DFT results

rhombohedral SmCo12B6 [R-3m, rhombohedral] was studied in DFT (PBE), where its cell volume per atom equals 10.0 Å³ per atom.
Experiment gives SnO (P4/nmm) a volume of 17.48 Å³/atom (diffraction). cubic SnO [Fm-3m, cubic] was studied in rev-vdW-DF2, where its cell volume per atom equals 16.5 Å³ per atom.
Experiment gives unstrained SiC (3C, F-43m) a smallest direct gap of 6.0 eV (298 K). 10H-SiC [P3m1, trigonal] (+3.6% (0001) biaxial strain, out-of-plane dimension fixed) was studied in HSE06@PBE, where its calculated lowest direct bandgap equals 4.076 eV.
Within PBE+D3(BJ), monoclinic HfZrS2Se2 [Cm, monoclinic] is found to have a reciprocal of the direction-averaged inverse hole effective mass of 0.295 m0.
trigonal Cu2ZnHfO4 [P-3m1, trigonal] was studied in DFT (PBEsol), where its cell volume per atom equals 12.4 Å³ per atom.
Within vdW-DF-cx, tetragonal CaBSiN [P4/nmm, tetragonal] (remark: doubtful: it includes the strain energy of another functional's geometry) is found to have a ΔHf of -0.68 eV atom⁻¹.
Within PBE0@PBE, trigonal ZnSiN2 [P3m1, trigonal] (+0.75% biaxial strain parallel to (0001)) is found to have a calculated lowest direct bandgap of 2.705 eV.
Within LAK, tetragonal ScGaAl2N4 [P-42m, tetragonal] is found to have a reciprocal of the direction-averaged inverse hole effective mass of 2.101 m0.
trigonal W3MoS2Se6 [P3m1, trigonal] (+1.6% biaxial strain parallel to (0001)) was studied in PBE+D3(BJ), where its cell volume per atom equals 19.7 Å³ per atom.
monoclinic IrNi3Si4 [Pm, monoclinic] was studied in SevenNet-0 (machine-learned potential), where its GH equals 42.50 GPa, its E_VRH equals 118.0 GPa, its Hill-averaged Poisson ratio equals 0.388, its longitudinal sound speed in the polycrystalline material equals 5.448 km/s, its transverse acoustic velocity vT in polycrystalline form equals 2.332 km/s and its Debye temperature from elastic wave velocities equals 335.7 K.
monoclinic LaYCo4P4 [C2/m, monoclinic] was studied in SevenNet-0 (machine-learned potential), where its GH equals 46.60 GPa, its E_VRH equals 123.7 GPa, its Hill-averaged Poisson ratio equals 0.327, its longitudinal sound speed in the polycrystalline material equals 5.226 km/s, its transverse acoustic velocity vT in polycrystalline form equals 2.649 km/s and its Debye temperature from elastic wave velocities equals 360.9 K.
In experiments on unstrained Sb2SeTe2 (R-3m), the volume is 30.32 Å³/atom (302 K, diffraction). tetradymite-type Sb2SeTe2 (+2% biaxial strain parallel to (0001)) was studied in PBE+D3(BJ), where its cell volume per atom equals 30.2 Å³ per atom.
cubic Co3PbN [Pm-3m, cubic] was studied in DFT (PBEsol), where its stiffness matrix element C44 equals 70.47 GPa, its maximum atom-resolved spin moment equals 0.948 μ_B, its polarization-averaged intraband plasma energy equals 3.167 eV, its orientation-averaged ρλ product equals 11.21 10⁻¹⁶ Ω m², its Hill-averaged Poisson ratio equals 0.316 and its longitudinal sound speed in the polycrystalline material equals 4.828 km/s.
Mg5ZnS6 [C2/m] (+2% uniaxial strain along [100]) was studied in WC, where its electron band mass equals 0.36 m0.
Mo4SSe7 [Pm] was studied in HSE06@PBE, where its calculated band gap equals 1.13 eV.
Within MACE-MPA-0 (machine-learned potential), trigonal W3MoB8 [P3m1, trigonal] (remark: without LO-TO splitting) is found to have a highest-frequency Γ mode without LO–TO splitting of 867 cm^-1.
Within DFT (PBEsol), orthorhombic Ba3MgSn4O12 [Pmm2, orthorhombic] (remark: doubtful) is found to have a reciprocal of the direction-averaged inverse hole effective mass of 2.215 m0.
Within DFT (PBE), orthorhombic CoAg3 [Pmmm, orthorhombic] (remark: without LO-TO splitting) is found to have a highest-frequency Γ mode without LO–TO splitting of 195 cm^-1.
ScNb2Ni2O9 [Cmc21] was studied in PBE+U, where its total magnetic moment per atom equals 0.21 μ_B/atom.
In experiments on CdTe (wurtzite, P63mc), the band gap is 1.53 eV (nanostructure, micro-photoluminescence). Within HSE06@PBE, wurtzite CdTe [P63mc] (-3% biaxial strain in the (0001) plane, other dimensions held) is found to have a calculated band gap of 1.41 eV.
trigonal Co3Ni2Ag [P-3m1, trigonal] was studied in EAM (force field), where its lowest q = 0 optical phonon frequency ν_opt (minus sign if imaginary) equals 44.67 cm^-1.
monoclinic FeCoB2 [P21/m, monoclinic] (uniaxially strained by +3% along [100]) was studied in DFT (PBEsol), where its calculated band gap equals 0.00 eV.
Experiment gives CdSnO3 (phase not stated) a bulk modulus of 185 GPa. Within SevenNet-0 (machine-learned potential), rhombohedral CdSnO3 [R3c, rhombohedral] is found to have a compression modulus of 148 GPa.
Within DFT (PBEsol), orthorhombic K2TaVO6 [Amm2, orthorhombic] (-1.5% biaxial strain parallel to (001)) is found to have an electron band mass of 0.73 m0.
trigonal HfTi3Al2C2 [P3m1, trigonal] was studied in MACE-MPA-0 (machine-learned potential), where its GH equals 84.31 GPa, its E_VRH equals 209.2 GPa, its stiffness matrix element C11 equals 256.1 GPa, its stiffness matrix element C12 equals 90.14 GPa, its stiffness matrix element C13 equals 72.97 GPa and its stiffness matrix element C33 equals 229.5 GPa.
rhombohedral BaCo2AsPO8 [R3, rhombohedral] was studied in DFT (PBE), where its cell volume per atom equals 13.1 Å³ per atom.
Within DFT (PBEsol), Sn2GeSi5 [Pm] is found to have a ΔHf of 0.13 eV atom⁻¹.
rhombohedral Ni4GeSi3 [R3, rhombohedral] was studied in PW91, where its density of states within about 0.2 eV of the Fermi energy equals 0.356 states/eV per atom.
trigonal HfW3Mo2N6 [P-3m1, trigonal] was studied in DFT (PBEsol), where its cell volume per atom equals 10.1 Å³ per atom.
Within DFT (PBE), cubic MoMnCoAl [P-43m, cubic] is found to have a ΔHf of -0.23 eV atom⁻¹.
Within DFT (PBE), tetragonal SrBaZr2O6 [P4/mmm, tetragonal] is found to have a ΔHf of -3.26 eV atom⁻¹.
cubic Sc2MnFeO6 [Fm-3m, cubic] was studied in DFT (PBE), where its density of states within about 0.2 eV of the Fermi energy equals 0.468 states/eV per atom, its spin polarisation of the electronic states near the Fermi level equals -40.43 % and its maximum atom-resolved spin moment equals 2.842 μ_B.